Simulation summary

With DFT-r2SCAN, we obtain for TiNbO4 [Cmmm] (-2.25% uniaxial strain along [100], other dimensions held) a theoretical band gap of 0.0 eV.
Calculations on PbZrBr$_6$ [P312, trigonal] with GW (G0W0@PBE) yield a theoretical band gap of 4.5 eV.
With DFT-HSE06, we obtain for a freestanding sheet of InSbTe$_2$Se (on the lattice of BiSbTe2Se) a theoretical band gap of 0.8 eV.
With RPBE+U, we obtain for HgBa$_2$FeO$_4$ [P4/mmm, tetragonal] a theoretical band gap of 0.0 eV.
Experiment gives Al0.75Ga0.25N (alloy, wurtzite, P63mc) a band gap of 5.25 eV (film, 300 K, deep-UV photoluminescence). Calculations on GaAl$_3$N$_4$ [R$\bar{3}$m, rhombohedral] (+1.5% biaxial strain in the (11-20) plane) with DFT-r2SCAN yield a theoretical band gap of 3.2 eV.
Calculations on TaNbN [P4/nmm] with PBE+SOC yield a theoretical band gap of 0.0 eV.
Measurements on BaSe (Fm-3m) find a band gap of 3.6 eV. With GW (G0W0@LDA), we obtain for rock-salt BaSe [Fm$\bar{3}$m, cubic] a theoretical band gap of 2.8 eV.
Experiment gives Ba0.5Sr0.5TiO3 (alloy, Pm-3m) an optical gap of 3.2 eV (film, spin-coated at 8000 rpm on Si, annealed at 850 C, Tauc plot from reflectance). Calculations on BaSrTi2O6 [P4/mmm] (+2.4% uniaxial strain along [100], other dimensions held) with DFT-HSE06 yield a theoretical band gap of 3.1 eV.